PBEsol+DMFT gives the Co-Ni-Al compound CoNi2Al (P4/mmm) (using the CoNi2Ga cell parameters) a long-time d-shell moment in the paramagnet (maximum over sites) of 0.770 Bohr magnetons, a largest instantaneous d-shell magnetic moment of 1.526 Bohr magnetons and a m*/m_band of 2.012.
HSE06 gives YAuOTe (Cmme) (using the YAuOSe cell parameters) a calculated direct band gap of 0.909 eV.
r2SCAN predicts that ordered Hg0.25Zn0.75S (P3m1) ((0001)-plane biaxial strain: -1%) (remark: doubtful) has a static dielectric constant ε_0 of 11.
HSE06 gives SrMg2Ta2O8 (R3m) (on the lattice of SrMg2V2O8) a calculated direct band gap of 5.120 eV.
PBEsol predicts that Tl2AsBi (I-42d) has a cell volume per atom of 35 Å³ per atom.
HSE06 predicts that CsB3S5 (P1) has a ΔE_f of -0.7 eV atom⁻¹.
HISS predicts that the Au-Al compound Au5Al (P4/mmm) has a calculated band gap of 0.0 eV.
HSE06 gives the Ca-In-Sn compound Ca5In4Sn (P4/mmm) a cell volume per atom of 29 Å³ per atom.
Measurements on PtS2 (CdI2 type, P-3m1) at ambient pressure find a density of 7.7 g/cm³ (single crystal, slightly Pt-deficient, hydrostatic weighing). HSE06+D3 gives PtS2 (platinum disulfide) (R-3m) (under 8 GPa pressure) a lattice parameter a of 3.439 Å, a lattice parameter c of 16.66 Å, a D_calc of 7.566 g/cm^3, an average distance from each atom to its closest neighbor of 2.341 Å, a shortest Pt–X distance (X in the first shell) of 2.341 Å and a longest Pt bond length in the first coordination shell of 2.341 Å.
PBEsol gives lanthanum indium nitride (La6In2N) (Fm-3m) a lowest zone-centre optic mode frequency (negative when imaginary) of 29.82 cm-1.
rMS-RPBEl gives the Pt-Pd-Au compound PtPd2Au (P4/mmm) ((001)-plane biaxial strain: +2%) a cell volume per atom of 15 Å³ per atom.
RPA@r²SCAN gives titanium cobalt nickel silicide (Ti2CoNiSi4) (Pm) a ΔE_f of -0.5 eV atom⁻¹.
r²SCAN+D3(BJ) predicts that Cu2SiS2Te (Imm2) (remark: doubtful: it includes the strain energy of another functional's geometry) has a ΔE_f of -0.4 eV atom⁻¹.
In experiments on unstrained CeRu2As2 (I4/mmm), the saturation moment per atom is 0.234 μB (powder, in a saturating field, along c, 2 K, high-field magnetisation along the easy axis). r2SCAN gives cerium ruthenium arsenide (CeRu2As2) (I4/mmm) ((001)-plane biaxial strain: -1%) a magnetic moment of 0.1 μB per atom.
r2SCAN gives the Co-Pt compound Co8Pt (I4/mmm) (+0.5% uniaxial deformation along [110]) a magnetic moment of 1.7 μB per atom.
HSE12s predicts that the W-Ru compound WRu4 (I4/m) (using the WAl4 cell parameters) has a calculated band gap of 0.0 eV.
SevenNet-l3i5 (machine-learned potential) gives V2AlO6 (C2/m) (remark: doubtful: it relaxed to a cell whose proportions differ from the given one's by over 8%) a cell volume per atom of 14 Å³ per atom.
B3LYP predicts that Na3CrH6 (C2/m) (-1.5% biaxial strain in the (001) plane) has a calculated band gap of 4.7 eV.
PBEsol gives iron nickel silicide (FeNiSi) (P63/mmc) a cell volume per atom of 11 Å³ per atom.
PBEsol gives cadmium platinum fluoride (CdPtF6) (P-31c) an electron effective mass m* of 1.60 m₀.
RS-DDH gives Zn2InPN4 (I-4) a calculated band gap of 2.9 eV.
r2SCAN predicts that the Mg-Rh-Al compound MgRh4Al3 (Cmmm) has a cell volume per atom of 13 Å³ per atom.
PBEsol predicts that the W-Mn-Zn compound WMn2Zn (P4/mmm) has a polycrystalline longitudinal sound velocity of 5.444 km/s, a polycrystalline transverse sound velocity of 2.957 km/s and a Debye characteristic temperature from elastic data of 422.6 K.
BEEF-vdW gives C13H11Br2N2Sb (Cm) a calculated direct band gap of 2.050 eV.
PBEsol predicts that LuAgTeSe (P2/m) has an electron effective mass m* of 0.25 m₀.
WC predicts that LuAu2 (P6/mmm) (+3.6% uniaxial strain along [0001]) has a calculated band gap of 0.0 eV.
r2SCAN gives the Ag-Cu-Al compound AgCu2Al (Pm) a cell volume per atom of 14 Å³ per atom.
Experiment gives BaNiO3 (P63mc) a volume of 13.20 Å³/atom (diffraction). PBEsol gives BaNiO3 (barium nickelate) (P63mc) a cell volume per atom of 13 Å³ per atom.
PBEsol gives YRu4Si6 (I-42m) an electronic density of states near the Fermi level (within about 0.4 eV) of 0.363 states/eV per atom.
HSE06+D3 gives α-nitrogen (Pa-3) (remark: doubtful: the pseudopotential, basis or grid may have caused an error) a cell volume per atom of 21 Å³ per atom.
PBEsol predicts that PrBiSe3 (Cmcm) (on the lattice of PrLuSe3) has a maximum site-projected spin moment of 1.939 Bohr magnetons.
MACE-MPA-0 (machine-learned potential) predicts that Ta2HfGe3C6 (P3m1) (remark: without LO-TO splitting) has a highest optical phonon frequency at Γ of 596 cm-1.